Simulation summary

Compound; Space group; System; Functional; Result; experiment
CuTe2 (copper ditelluride); Pnnm; -; PBEsol; "logarithmic average phonon frequency ω_log 8.0 meV; London penetration depth λ_L in the clean limit 53 nm; intrinsic coherence length ξ_0 348 nm; relative spread of the superconducting gap Δ_k across the Fermi surface 60 %; λ_ep⟨(ħω)²⟩ 66 meV²"; -
alpha-strontium phosphate; R-3m; -; r2SCAN+rVV10; magnetization M 0.00 μ_B/atom; -
Li3 O9 Ta2 V1; P3c1; -; r2SCAN; magnetization M 0.00 μ_B/atom; -
O8 Rb1 S2 Sc1; P-3; -; r2SCAN; "clamped-ion dielectric permittivity ε(∞) 2.53; min. optical phonon freq. (Γ point) 67 cm-1; maximum zone-center phonon frequency with LO-TO splitting 1289 cm-1"; -
K3Ba2Bi3; I-42m; -; r2SCAN+rVV10; cell volume per atom 42.6 Å3/atom; -
C4 Cu1 N3; Fdd2; -; r2SCAN; E_form 0.42 eV per atom; -
Sm2VO4(PO4); Pc; -; r2SCAN; cell volume per atom 12.4 Å3/atom; -
NaAlSi3O8; P-1; -; HSE06; cell volume per atom 13.0 Å3/atom; volume = 12.77 Å³/atom (diffraction)
CaPb2TeO6; P21/c; -; r2SCAN; ε_∞ (r2SCAN) 4.90; -
Ba1 Pb3 Se4; I4/mmm; -; r2SCAN+rVV10; "electron density-of-states effective mass 0.36 m_e; minimum directional electron effective mass 0.14 m_e; electron effective mass in the heaviest direction 0.70 m_e; vertical energy gap from the conduction band edge to the next band up 0.19 eV; hole density-of-states effective mass 0.31 m_e; smallest principal effective mass of holes 0.20 m_e"; -
LaAgH2; Cmcm; -; r2SCAN; magnetization M 0.00 μ_B/atom; -
In6Te2Se7; Cm; -; r2SCAN+rVV10; electron band mass 0.13 m_e; -
As2 Mg1 O6; P-31m; temperature: 300; Boltzmann equation in PET-MAD, on a structure that the potential relaxed and DFT didn't; "mean LTC at 300 K (phonon Boltzmann equation, machine-learned force field) 18.45 W/m-K; κ_L along the highest-κ_L direction (BTE, MLIP, 300 K) 23.19 W/m-K; lowest directional lattice thermal conductivity at 300 K from the Boltzmann transport equation with a machine-learning interatomic potential 8.96 W/m-K; κ_L anisotropy (max/min) at 300 K from the phonon BTE with an ML potential 2.59; direction-averaged LTC in the isotopically pure limit at 300 K (MLP-based phonon BTE) 18.64 W/m-K; mean ratio of phonon linewidth to phonon frequency at 300 K from the Boltzmann equation with MLIP force constants 0.9 %"; -
CsRb2LuF6; P21; -; r2SCAN; magnetization M 0.00 μ_B/atom; -
Na2PdF6; P321; -; r2SCAN; "clamped-ion dielectric permittivity ε(∞) 2.26; min. optical phonon freq. (Γ point) 39 cm-1; maximum zone-center phonon frequency with LO-TO splitting 638 cm-1"; -
Os1 Rh1; P-6m2; -; time-dependent r2SCAN; TDDFT principal electron energy-loss peak position 31.8 eV; -